Simulation summary

Formula, Symmetry, System, expt., Theory, Remark, Result
PdSr2, I4/mmm, -, -, PBEsol, -, ρ × λ parallel to the c axis 21.81 10⁻¹⁶ Ω m²; Hill-averaged Poisson ratio 0.279; polycrystalline P-wave velocity 2.967 km s⁻¹; transverse acoustic velocity vT in polycrystalline form 1.643 km s⁻¹; θD^el 170.0 K
Sn3S2Se4, Cm, ε_biax = +1% in the (001) plane, -, vdW-DF-C09, -, calculated energy band gap 0.75 eV
ordered CsAsTe0.5S0.5Se2, P1, -, -, r²SCAN, without LO-TO splitting, highest Γ-point phonon frequency 349 1/cm
Ba3SrNb2O9, P-3m1, "+2.4% biaxial strain in the (0001) plane, other dimensions held", -, MS-PBEl, -, calculated energy band gap 3.14 eV
Hf2SiB6, P6/mmm, -, -, TM, -, volume 9.5 A^3/atom
orthorhombic tungsten diphosphide, -, ε_biax = +2% in the (001) plane, "unstrained WP2 (Cmc21): band gap 0 eV (a metal, no gap)", HISS, -, calculated energy band gap 0.00 eV
Sr2ZnCdC4N8, Amm2, -, -, WC, doubtful: it includes the strain energy of another functional's geometry, mixing enthalpy with respect to Cmcm SrZnC2N4 and Cmcm SrCdC2N4 9.614 meV per atom
L12 ZrRh3, Pm-3m, -, volume 14.68 Å³/atom (diffraction), SCAN, -, volume 15.1 A^3/atom
CdCu2GeSeTe3, Cm, ε_biax = -0.75% in the (001) plane, -, HSE06, -, calculated direct band gap 0.734 eV; strain energy 0.626 meV per atom; mean in-plane stress σ∥ (positive = tensile) -0.489 GPa
Rb2AsF5, I4mm, -, -, LDA, -, incompressibility 25 GPa
ordered Ga0.25Al0.5In0.25As0.5P0.25Sb0.25, Pm, -, -, PET-OMat-S (machine-learned potential), -, enthalpy of formation -0.29 eV atom⁻¹
ordered Mg0.2Hg0.4Zn0.4S, I-4m2, -, -, PBEsol, -, lowest optical phonon frequency at Γ (imaginary shown as negative) 20.67 1/cm